Computed values

At the r2SCAN+rVV10 level, a Cu atom occupying a Pt lattice site (CuPt) in GePt2SiTi2 (No. 115) (1 out of 8) shows a net spin magnetisation per cell of 0.946 μB and a highest spin magnetic moment among all atomic sites of 0.143 μB.
At the PBE+D3(BJ) level, AlInPSb (No. 8) shows a m_e* of 0.06 m_0.
In the lab, AsIn (wurtzite, P63mc) shows a band gap of 0.48 eV (nanostructure, 10 K, polarized photocurrent spectroscopy). At the HSE06+D3(BJ) level, the (10-10) surface of wurtzite AsIn (No. 186) (t_film = 3.7 Å) shows a computed E_g of 2.09 eV.
At the DFT-PBE level, the (010) surface of SSeTe2Zn4 (No. 8) (t_film = 6.3 Å) shows an E_surf of 0.27 J m⁻².